Computed values

Calculations on CuAu-ordered AlGaAs<sub>2</sub> with AM05 (remark: doubtful: it includes the strain energy of another functional's geometry) yield an energy per atom referenced to the R3m atomic arrangement of 0.940 meV/atom.

In experiments on unstrained NiAl (Pm-3m), the volume is 11.96 Å³/atom (diffraction). With MS2, we obtain for B2 NiAl in Pm-3m (-2% biaxial strain in the (110) plane) a mean atomic volume of 11.3 Å³ per atom.

With PBEsol, we obtain for W3Mo in P2/m a heat of formation of 0.00 eV/atom.

With PBEsol, we obtain for Ga<sub>3</sub>PAsSb in P3m1 (remark: doubtful) a Voigt–Reuss–Hill shear modulus of 36.75 GPa, a VRH-averaged elastic modulus E of 92.79 GPa, a stiffness matrix element C11 of 116.5 GPa, a stiffness matrix element C12 of 43.73 GPa, a stiffness matrix element C13 of 32.62 GPa and a stiffness matrix element C33 of 135.6 GPa.

Calculations on Au2NiAg in F-43m (at 10 GPa) with r2SCAN yield a calculated band gap of 0.00 eV.

With LDA, we obtain for SnGeSeTe in Pmn2<sub>1</sub> (+1.5% biaxial strain in the (010) plane) a calculated E<sub>g</sub> (direct) of 0.525 eV.

With r2SCAN, we obtain for VTa<sub>3</sub>O<sub>10</sub> in Pm (+0.75% biaxial strain in the (100) plane) a strain energy E<sub>s</sub> of 2.090 meV/atom and a mean in-plane stress (negative in compression) of 3.279 GPa.

In the lab, Cs2TiCl6 (Fm-3m) at ambient pressure shows a volume of 29.64 Å³/atom (diffraction). With PBE, we obtain for vacancy-ordered double perovskite cesium hexachlorotitanate (at 6 GPa) a mean atomic volume of 25.1 Å³ per atom.

With PW91, we obtain for NiPd<sub>3</sub>Si<sub>8</sub> in Cmmm a calculated band gap of 0.00 eV.

Calculations on AuIn<sub>3</sub> in Fm-3m with PET-OMat-S (machine-learned potential) yield a heat of formation of -0.01 eV/atom.

Calculations on SrEuSeTe in R3m with MACE-MPA-0 (machine-learned potential) yield a mean atomic volume of 33.1 Å³ per atom.

Calculations on Sn<sub>2</sub>GeSiO<sub>8</sub> in P2/m (+2.25% biaxial strain in the (001) plane) with PET-MAD-S 1.6 (machine-learned potential) yield a strain energy E<sub>s</sub> of 11.57 meV/atom and a mean in-plane stress (negative in compression) of 7.907 GPa.